Simulation summary

IrRu2NiGe2 (P-4m2) by PBEsol (remark: doubtful: it includes the strain energy of another functional's geometry) => formation energy -0.04 eV per atom
CdP2 (I4_122), silver atom occupying a cadmium lattice site (Ag_Cd), with 12.5% silver by SCAN => calculated widest gap in the density of states around EF 0.811 eV, calculated electronic gap between occupied and empty levels 0.000 eV; vs expt.: undoped CdP2 (P43212): band gap = 2.02 eV (single crystal, 293 K)
GeAs, aluminum atom occupying a germanium lattice site (Al_Ge) (site 3 of 3) in a sheet, with 16.7% aluminum by r²SCAN+rVV10 => work function Φ 5.65 eV
(10-11)-oriented PtCu surface (R-3m), t_film = 6.9 Å by LDA => work function Φ 5.64 eV
NiIr3 (Pm-3m) by MACE-MPA-0 (machine-learned potential) => Voigt–Reuss–Hill shear modulus 165.2 GPa, isotropic Young's modulus in the Voigt–Reuss–Hill (VRH) scheme 426.7 GPa, frequency of the highest optical mode at Γ in the computed cell 189.3 cm-1, alloy formation energy referenced to the Fm-3m phases of iridium and nickel 74.67 meV atom⁻¹, isotropic Poisson ratio (VRH) 0.292, speed of sound (longitudinal, polycrystalline) 5.420 km s⁻¹
(11-20)-oriented CSi7 surface (P3m1), t_film = 9.1 Å by WC => E_surf 0.86 J/m2
Pb3C2Ge (C222_1) by PBEsol => formation energy 1.20 eV per atom
(001)-oriented ordered Ge0.5Si0.5O2 surface (P-42_1m), t_film = 5.6 Å by PBEsol => average nearest-neighbor distance 1.693 Å, film thickness (nucleus to nucleus) 5.707 Å, minimum atomic pair distance r_min 1.672 Å
ordered Mg0.25Zn0.75O (Pm), neutral magnesium-site vacancy (V_Mg), 32-atom supercell, elemental reference states by PBE => E_form 7.93 eV
TiTa3C3 (R3m), (11-20) surface, 7.7 Å film by r²SCAN+SOC => D(E) averaged from about 0.2 eV below to about 0.2 eV above EF 0.518 states/eV per atom
(010)-oriented ordered Zr0.5Ti0.5Si surface (Pmn2_1), t_film = 6.8 Å by r2SCAN => E_surf 2.50 J/m2
Fe6Sn2GeSi3 (P-6m2) by PBEsol => calculated band gap 0.00 eV
(11-20)-oriented Si2CGe surface (P3m1), t_film = 5.3 Å by PBE => E_surf 1.01 J/m2
(10-10)-oriented layered hexagonal AlN surface, t_film = 5.7 Å by PBE+D3(BJ) => ionization energy 5.06 eV; vs expt.: AlN (P63mc): ionisation energy = 9.5 eV (air-exposed epitaxial film, unchanged after sputter and anneal, synchrotron ARUPS)
KScNb2O6 (P4/mmm) by SevenNet-0 (machine-learned potential) => volume 13.1 A^3/atom
MnFeSeTe (Pmm2), two-dimensional structure, thickness 1 layer by PBE+D3(BJ) => formation energy -0.07 eV per atom